Computed values

CuPt2CsSi (space group I4mm) by r²SCAN -> ρ_calc 8.38 g/cc, E_coh 4.34 eV atom⁻¹, total DOS at the Fermi energy 0.272 per eV per atom
V3Sc2O6 (space group C2/m) by HSE -> calculated Eg^dir 2.47 eV, ρ_calc 4.70 g/cc, E_hull (compound itself excluded from the hull) 36 meV/atom
Rb3Sc8S12 (space group P-3m1) by r2SCAN+rVV10 -> B0 58 GPa
Sc5Te4Se4 (space group R3m), (0001) surface plane by r2SCAN+rVV10 -> surface formation energy 0.55 J/m2
TcSn2La12BaO24 (space group R-3) by r²SCAN -> rigidity modulus 35 GPa, E-modulus 95 GPa
V3C (space group Cmcm), (010) surface plane by r²SCAN -> vacuum work function 4.28 eV
Ga2SbAsSe2 (space group P3m1) by r²SCAN -> average volume per atom 28.4 Å^3/atom
ilmenite-type TlSbO3 by r2SCAN+rVV10 -> ρ_calc 7.21 g/cc, E_coh 4.17 eV atom⁻¹
IrRu3 (space group P63/mmc), (0001) surface plane, slab: large by RPBE -> adsorption energy of CO calculated with the RPBE functional -1.80 eV
VAgP2S6 (space group P2/c) by r2SCAN+rVV10 -> average volume per atom 20.5 Å^3/atom; vs experimental value: volume = 20.47 Å³/atom (diffraction)
Li3La3RuPd2 (space group P-62m), (10-12) surface by r2SCAN+rVV10 -> vacuum work function 2.77 eV
Zr2Y3RbO9 (space group P21/m) by GGA-PBEsol -> average volume per atom 14.0 Å^3/atom